DFT results

compound; space group; system; lab value; theory; remark; result
Cd2SSe; P3m1; +1% biaxial strain in the (0001) plane, other dimensions held; -; DFT (PBEsol); -; electron effective mass m* 0.07 mₑ
tetragonal W6RhPt; P4/mmm, #123; biaxially strained by +2% in the (001) plane; -; MACE-MPA-0 (machine-learned potential); -; V/N 15.7 Å³/atom
monoclinic MgBiSbSe4; C2/m, #12; -; -; MACE-MPA-0+D3(BJ) (machine-learned potential); -; V/N 26.1 Å³/atom
cubic Li3SbTe4; P-43m, #215; -; -; MACE-MPA-0+D3(BJ) (machine-learned potential); -; compression modulus 4 GPa
CrMnS2; Imm2; -; -; DFT-LDA; -; calculated band gap 0.00 eV
monoclinic W4S5Se3; Pm, #6; biaxially strained by +2% in the (001) plane; -; SCAN; -; electron effective mass m* 0.40 mₑ
orthorhombic VOS; Pmn21, #31; -; -; DFT (PBEsol); -; formation energy per atom -1.54 eV per atom
trigonal Cd3SSeTe; P3m1, #156; biaxially strained by +3% in the (0001) plane; -; r2SCAN meta-GGA; -; V/N 30.7 Å³/atom
trigonal Al4TeSe2S; P3m1, #156; biaxially strained by +1.5% in the (0001) plane; -; PBE+D3(BJ); without LO-TO splitting; highest phonon wavenumber at q = 0 (without LO–TO splitting) 454 1/cm
hexagonal Ga3NSe3; P-62m, #189; pressurized to 1.5 GPa; -; vdW-DF-cx; -; calculated minimum direct energy gap 0.946 eV
GaInN2; R-3m; -; -; DFT (PBEsol); doubtful; "mean electronic dielectric constant ε_∞ 9.614; isotropically averaged refractive index n(λ → ∞) 3.101"
cubic Ag3Sn; Pm-3m, #221; -; Ag3Sn (Pmmn): formation enthalpy -18.8 kJ/mol (extrapolated from measurements at 327 to 427 K, at 298 K, by electromotive force measurements); DFT-LDA; -; formation energy per atom -0.02 eV per atom
orthorhombic GeSi3O8; Immm, #71; pressurized to 2 GPa; -; MACE-MPA-0 (machine-learned potential); without LO-TO splitting; highest phonon wavenumber at q = 0 (without LO–TO splitting) 905 1/cm
monoclinic IrPt2NiSi4; Pm, #6; -; -; DFT (PBE); -; "a 5.441 Å; lattice parameter b 3.532 Å; c-axis length 5.996 Å; volumetric mass density 10.86 g/cm3; average nearest-neighbor distance 2.396 Å; conventional-cell β 90.08 degrees"
hexagonal YPtIn; P-62m, #189; -; -; r2SCAN meta-GGA; -; density of states within about 0.2 eV of the Fermi energy 0.653 states/eV per atom
monoclinic Zr2TiN3; P21/m, #11; biaxially strained by +2% in the (010) plane; -; SevenNet-0 (machine-learned potential); -; V/N 11.7 Å³/atom
orthorhombic BaSrZr2O6; Amm2, #38; biaxially strained by -1% in the (001) plane; -; DFT (PBEsol); -; "longest center-to-vertex distance in the Zr coordination polyhedron 2.110 Å; strain along the (001) plane normal 0.788 %"
Bi2S3; R-3m; -; Bi2S3 (orthorhombic, Pnma): band gap 1.3 eV; HSEsol; -; calculated band gap 1.01 eV
LaYAlGaO6; R3; +1.5% biaxial strain in the (0001) plane; -; DFT (PBE); -; electron effective mass m* 0.54 mₑ
tetragonal TiCoCu2; P4mm, #99; -; -; DFT (PBE); doubtful; density of states within about 0.2 eV of the Fermi energy 0.546 states/eV per atom
orthorhombic CoNiAl2; Cmmm, #65; -; -; DFT (PBEsol); without LO-TO splitting; highest phonon wavenumber at q = 0 (without LO–TO splitting) 387 1/cm
cubic CuNb; Pm-3m, #221; -; -; PET-OMat-S (machine-learned potential); without LO-TO splitting; highest phonon wavenumber at q = 0 (without LO–TO splitting) 165 1/cm
trigonal Mg3O2S; P-3m1, #164; -; -; revTPSS; -; electron effective mass m* 0.27 mₑ
orthorhombic NbWMo5; Fmm2, #42; ε_[001] = +1.6%, uniaxial; -; DFT (PBE); -; density of states within about 0.2 eV of the Fermi energy 0.526 states/eV per atom